First-principles data

The (11-1) face of BeP2 (beryllium diphosphide) (C2/c) was studied in r²SCAN, where its IP equals 5.2 eV.

Ce2PbC2 (C2/c) was studied in r²SCAN, where its K_0 equals 50 GPa.

Within HSE06, Zn2GeSiAs4 (I-4) is found to have a calculated minimum vertical gap between the valence and conduction bands of 1.59 eV.

Gd2OS2 (Pnma) was studied in an estimate of Ce³⁺'s light (PBEsol ΔSCF and a learned potential's force constants, scaled to measurement), where its estimated E_em (Ce³⁺, 5d→4f) equals 2.37 eV.

Ir2Ba5 (C2/c) was studied in r²SCAN, where its K_0 equals 21 GPa.

Within r2SCAN+rVV10, a neutral Hg vacancy in MgHg4Te5 (I-4m2) is found to have a change in total supercell magnetisation on introducing a vacancy of 0.00 μ_B.

Within r²SCAN, CoMnP2 (Pmc21) is found to have a net magnetization of 0.0 μB per atom.

Within r2SCAN+rVV10, Ac2InTe (R-3m) is found to have a ρ of 7.48 g/cm^3, a cohesive energy E_c of 4.32 eV atom⁻¹ and a DOS at the Fermi level of 0.486 per eV per atom.

InSbS4 (P2/m) was studied in a fit to the RPA's screening (on r2SCAN's bands), where its screening parameter equals 1.27 Å⁻¹.

Within an optimally tuned hybrid with spin-orbit coupling, Ga2CuAgO4 (P-6m2) is found to have a calculated bandgap of 2.1 eV.

MgBa2Br6 (P21/c) was studied in r2SCAN+rVV10, where its net magnetization equals 0.0 μB per atom.

Within r²SCAN, the (001) surface of KMgSb (P4/nmm) is found to have a surface energy of 0.1 J m-2.